Computed values

We ran HSE on HgPO3Cl (P2_1, No. 4) and found that its computed bandgap is 4.35 eV.
We ran r²SCAN+rVV10 on Na2LaPdBi4 (P4/nmm) and found that its heat of formation is -0.60 eV atom⁻¹.
When RhPdBe2 (Fm-3m) is calculated with r²SCAN, the average volume per atom is 10.8 A^3/atom.
We ran HSE on LiOCN (R3m) and found that its computed minimum vertical gap between the valence and conduction bands is 6.52 eV.
We ran r²SCAN, of the electrons alone, at long wavelengths on Na5Si(PO4)3 (R32, No. 155) and found that its refractive index n is 1.561 and its refractive index anisotropy (Δn) is 0.006.
We ran anisotropic Eliashberg theory in r²SCAN on Na2PdZnH6 (Fm-3m, No. 225) and found that its superconducting transition temperature from anisotropic Eliashberg theory with the r2SCAN functional is 7.7 K.
When Th3GeC (Cmcm, No. 63) is calculated with r²SCAN, the heat of formation is -0.55 eV atom⁻¹.
When Sm3CuSnS7 (P6_3, No. 173) is calculated with r²SCAN, of the electrons alone, at long wavelengths, the refractive index n is 2.661 and the refractive index anisotropy (Δn) is 0.041.
When WOs2Zn (Fm-3m) is calculated with r²SCAN, the magnetic moment per atom is 0.00 μB per atom.
We ran r²SCAN+rVV10 on bismuth sulfide (Pnma, No. 62) and found that its ε_s is 55.6. Experiment gives Bi2S3 (Sb2S3 type, Pnma) a static permittivity of 38 (single crystal, in the basal plane, 300 K, sum of infrared mode contributions, infrared reflectivity).
When KSnSb (P6_3mc, No. 186) is calculated with a calculation of effective masses (r²SCAN on HSE06's structure, without spin-orbit coupling), the average hole effective mass is 0.354 m_e, the DOS effective mass of electrons m_de is 0.218 m_e, the effective electron mass m_n* in the direction of lowest mass is 0.151 m_e, the largest principal value of the conduction-band effective mass tensor is 0.306 m_e, the energy of the next band above the CBM at the same k-point, relative to the CBM is 0.53 eV and the hole DOS mass is 1.008 m_e.
We ran r²SCAN+rVV10 on AsSeI (P2_1/c, No. 14) and found that its magnetic moment per atom is 0.00 μB per atom.
When Hg2Zn3(CN)4Cl2 (Cm, No. 8) is calculated with HSE, the computed bandgap is 3.96 eV.
We ran r²SCAN on SrZn(SeCN)4 (I-4c2) and found that its calculated density is 2.86 g/cm^3 and its cohesive energy E_c is 4.57 eV atom⁻¹.
When PtZnGa (F-43m, No. 216) is calculated with r²SCAN, the width of the hyperbolic energy window is 0.00 eV, the metric chroma (C*) is 14, the color coordinate L* is 92, the CIELAB red–green component is -1, the CIE b* is 14 and the smallest eigenvalue of the plasma frequency tensor is 8.25 eV.
When TiGeO4 (P2_12_12, No. 18) is calculated with r²SCAN, the hydrostatic piezoelectric coefficient d_h is 0.0 pC/N, the maximum shear piezoelectric coefficient is 11.5 pC/N and the max. thickness-shear k² is 3.2 %.
We ran r²SCAN on cesium lithium tungstate (P6_3, No. 173) (remark: without LO-TO splitting) and found that its highest optical phonon frequency at Γ is 970 1/cm.
We ran r²SCAN on potassium tricyanomethanide (R-3c, No. 167) and found that its heat of formation is 0.09 eV atom⁻¹.
We ran r²SCAN+rVV10 on SbO(PO4) (C2/c, No. 15) and found that its ε_s is 7.1.
When ZnS3 (Fdd2, No. 43) is calculated with r²SCAN, the magnetic moment per atom is 0.00 μB per atom.
We ran r²SCAN on barium digermanide (Cmcm, No. 63) and found that its calculated density is 5.40 g/cm^3, its cohesive energy E_c is 3.60 eV atom⁻¹ and its Fermi-level density of states is 0.642 per eV per atom. Experiment gives BaGe2 (orthorhombic BaSi2 type, Pnma) a density of 5.14 g/cm³.
We ran r²SCAN on ordered Hf0.25Ti0.75N (Pm-3m, No. 221) and found that its optical transmission window width above the lowest-energy plasmon is 0.00 eV, its width of the hyperbolic energy window is 0.00 eV, its metric chroma (C*) is 52, its color coordinate L* is 89, its CIELAB red–green component is -7 and its CIE b* is 52.
When alpha-cristobalite SiO2 (P41212) is calculated with r²SCAN, the average volume per atom is 14.3 A^3/atom. In experiments on it, the volume is 14.27 Å³/atom (diffraction).
We ran r²SCAN on Th2Ni2SnBi (P-4m2, No. 115) and found that its calculated density is 10.49 g/cm^3, its energy above the convex hull of competing phases is 45 meV per atom, its cohesive energy E_c is 5.11 eV atom⁻¹ and its Fermi-level density of states is 0.52 per eV per atom.